| compound | space group | functional | result | observed |
|---|---|---|---|---|
| Al4Si | I4/m | r²SCAN | magnetic moment per atom 0.0 Bohr magnetons per atom | - |
| monoclinic IrRh48W23 | Pm | r²SCAN | mass density 15.14 g cm⁻³; E_compound − E_competing phases 12 meV per atom; crystal binding energy relative to isolated atoms 6.53 eV per atom; N(EF) 0.56 per eV per atom | - |
| Heusler GaIr2Mn | - | r²SCAN | shear modulus 94 GPa; E-modulus 248 GPa | - |
| cubic Al2B6Co21 | Fm-3m | r²SCAN | atomic volume 10 Å³ per atom | - |
| Cu2HgSnSe2S2 | C2 | r²SCAN | bulk elastic modulus 65 GPa | - |
| orthorhombic Al2N4Sr3 | Pnna | r²SCAN | atomic volume 16 Å³ per atom | - |
| tetragonal H4N2O3 | P-421m | r2SCAN+rVV10 | magnetic moment per atom 0.0 Bohr magnetons per atom | - |
| N2SeS2O2 | C2/c | r2SCAN+rVV10 | calculated band gap 1.6 eV | - |
| half-Heusler AsLiMg | - | r²SCAN | magnetic moment per atom 0.0 Bohr magnetons per atom | - |
| monoclinic Ca3Ni4O32S8V | C2/m | r2SCAN+U | atomic volume 12 Å³ per atom | - |
| B1 SbY | - | r²SCAN | atomic volume 30 Å³ per atom | volume 29.28 Å³/atom (diffraction) |
| C6O3N6 | P63/m | HSE | calculated band gap 5.2 eV | - |
| (0001)-oriented rhombohedral Mg3MnNi8 surface | R3m | r²SCAN | surface energy γ 1.9 J/m^2 | - |
| trigonal BiGaO6Te | P-31c | r²SCAN | formation energy -1.5 eV per atom | - |
| monoclinic Au5Sn2 | C2/m | r²SCAN | atomic volume 21 Å³ per atom | - |
| tetragonal FeIrSb2Ti2 | I-42d | r²SCAN | atomic volume 19 Å³ per atom | - |